r2SCAN run on Ge2N2O (Cmc21) finished: a = 9.330 angstrom, unit-cell parameter b = 5.775 angstrom, c = 5.124 angstrom, mass per unit volume = 4.554 g/cc, mean nearest-neighbour distance = 1.784 angstrom, average nearest-neighbor distance around Ge (CN = 4) = 1.811 angstrom [experiment: a = 9.312, b = 5.755, c = 5.105 Å (time-of-flight neutron diffraction, on the paper's own axes)]
HSE06 run on orthorhombic Hg3BeSeTe3 (Pmm2, No. 25) finished: a = 4.380 angstrom, unit-cell parameter b = 8.760 angstrom, c = 6.295 angstrom, mass per unit volume = 7.375 g/cc, mean nearest-neighbour distance = 2.571 angstrom
PBEsol run on δ-AuSn (P6_3/mmc, No. 194) finished: a = 4.336 angstrom, c = 5.540 angstrom, mass per unit volume = 11.62 g/cc, mean nearest-neighbour distance = 2.816 angstrom [experiment: a = 4.31, c = 5.51 Å (NiAs type), density = 11.6 g/cm³ (NiAs type)]
r2SCAN run on monoclinic Tl2SnMg2Te4 (C2/m, No. 12) finished: a = 16.91 angstrom, unit-cell parameter b = 4.536 angstrom, c = 8.457 angstrom, mass per unit volume = 5.893 g/cc, mean nearest-neighbour distance = 2.989 angstrom, conventional-cell β = 109.3 °
r2SCAN run on tetragonal TiNbMoZn (P4mm, No. 99), uniaxial strain ε = -3% along [001] finished: a = 3.287 angstrom, c = 5.845 angstrom, mass per unit volume = 7.944 g/cc, mean nearest-neighbour distance = 2.726 angstrom, smallest first-neighbour distance of molybdenum = 2.727 angstrom, maximum distance from Mo to its first-shell neighbors = 3.287 angstrom
HSE06 run on rhombohedral Pb3SnO6 (R-3, No. 148) finished: a = 5.904 angstrom, c = 14.19 angstrom, mass per unit volume = 9.722 g/cc, mean nearest-neighbour distance = 2.176 angstrom, smallest first-neighbour distance of lead = 2.167 angstrom, maximum distance from Pb to its first-shell neighbors = 2.621 angstrom
r2SCAN run on tetragonal Rb2CdF2Cl2 (I4/mmm, No. 139), at a pressure of 4.5 GPa finished: a = 4.446 angstrom, c = 15.07 angstrom, mass per unit volume = 4.375 g/cc, mean nearest-neighbour distance = 2.512 angstrom, smallest first-neighbour distance of cadmium = 2.223 angstrom, maximum distance from Cd to its first-shell neighbors = 2.533 angstrom
PBEsol run on CsKLi2Te2 (P4mm) finished: a = 4.878 angstrom, c = 8.109 angstrom, mass per unit volume = 3.795 g/cc, mean nearest-neighbour distance = 3.098 angstrom
r2SCAN run on Al4N3P (P-43m) finished: a = 4.650 angstrom, mass per unit volume = 2.988 g/cc, mean nearest-neighbour distance = 1.990 angstrom, smallest first-neighbour distance of aluminum = 1.961 angstrom, maximum distance from Al to its first-shell neighbors = 2.193 angstrom
HSE06 run on triclinic Cs3RbAs4H4 (P1, No. 1), at a pressure of 1 GPa finished: a = 6.555 angstrom, unit-cell parameter b = 7.419 angstrom, c = 7.429 angstrom, mass per unit volume = 4.040 g/cc, mean nearest-neighbour distance = 2.040 angstrom, smallest first-neighbour distance of cesium = 3.034 angstrom
HSE06 run on monoclinic In2AlP2As (Cm, No. 8), at a pressure of 1.5 GPa finished: a = 21.23 angstrom, unit-cell parameter b = 4.092 angstrom, c = 7.088 angstrom, mass per unit volume = 4.501 g/cc, mean nearest-neighbour distance = 2.449 angstrom, smallest first-neighbour distance of indium = 2.508 angstrom
HSE06 run on orthorhombic InAlB2P4 (Pmm2, No. 25), at a pressure of 7.5 GPa finished: a = 3.445 angstrom, unit-cell parameter b = 6.899 angstrom, c = 5.297 angstrom, mass per unit volume = 3.789 g/cc, mean nearest-neighbour distance = 2.097 angstrom, smallest first-neighbour distance of boron = 2.002 angstrom